Calculated properties

Compound; Space group; System; measured; Method; Remark; Bulk resistivity at room temperature [μΩ·cm]
Al₄Ta₂Sc; I4/mmm, #139; -; -; DFT-r2SCAN; -; 19.9
Cu₂Au₂ZrScMg₂; P-4m2, #115; -; -; DFT-PBEsol; -; 30.6
CaCu2Ag2; I4/mmm; -; -; DFT-PBEsol; -; 7.0
TaSc₂Mg; Cmmm, #65; -; -; DFT-PBEsol; -; 55.2
Ni₂HfSi₂; I4/mmm, #139; uniaxially strained by +2% along [001]; -; DFT-PBEsol; -; 12.1
Ti₃Zr₃SiAs₂; P-62m, #189; -; -; DFT-PBEsol; doubtful; 78.3
AgPt₂Ru; P4/mmm, #123; -; -; DFT-PBEsol; -; 13.0
Al₂Au₂Sr; I4/mmm, #139; -; -; DFT-r2SCAN; -; 16.2
PdRh; P3m1, #156; -; -; DFT-r2SCAN; -; 14.0
Ga₂ZnAuLa; I-4m2, #119; fixed LaCuZnGa₂ cell; -; DFT-r2SCAN; -; 14.2
Ru₂WV₃; P4/mmm, #123; -; -; DFT-PBEsol; -; 56.1
Ni₆ZrSi₄; P-6m2, #187; -; -; DFT-r2SCAN; -; 44.7
ordered Zr₀.₅Hf₀.₅Ru; P4/mmm, #123; fixed ZrTaRu₂ cell; -; DFT-r2SCAN; -; 6.4
GaZnTi; P-6m2, #187; -; -; DFT-PBEsol; -; 31.9
CuV₇; Im-3m, #229; -; -; DFT-r2SCAN; -; 56.4
AlCu₃; P6₃/mmc, #194; -; -; DFT-r2SCAN; -; 4.3
TaTiC2; Pmmn; -; -; DFT-PBEsol; -; 13.9
ZrTa2N; P4/nmm; -; -; DFT-PBEsol; -; 27.4
Zn₂Ag₄La; I4/mmm, #139; -; -; DFT-PBEsol; -; 20.4
Al₅Ni₂IrRu₂; P4mm, #99; uniaxially strained by +1.5% along [100]; -; DFT-PBEsol; -; 12.9
Cu₂Ni; I4/mmm, #139; -; -; DFT-r2SCAN; -; 2.9
Ti3Mo5; C2; -; -; DFT-r2SCAN; -; 24.4
CaTaIr; P4/nmm; on the lattice of CaHfIr; -; DFT-r2SCAN; -; 17.1
YLaS₂; P4/mmm, #123; -; -; DFT-PBEsol; -; 19.9
B20 RhGe; P2₁3, #198; -; resistivity 150 μΩ cm (300 K); DFT-PBEsol; doubtful; 63.6
Nb₃VCN₃; P3m1, #156; -; -; DFT-PBEsol; -; 25.2
Ti₂Hf₂CN; Pm, #6; -; -; DFT-r2SCAN; -; 27.8
PdTa₃; Pm-3n, #223; -; -; DFT-r2SCAN; -; 95.5
Hf3Ru2Pd; P4/mmm; -; -; DFT-PBEsol; -; 36.5
IrPd3Zn4; P4/mmm; -; -; DFT-PBEsol; -; 6.5
In; Cmcm, #63; -; In (I4/mmm): resistivity 8.37 μΩ cm (293 K, handbook value); DFT-PBEsol; -; 11.9
Al₄CuTi; P3m1, #156; -; -; DFT-PBEsol; -; 29.8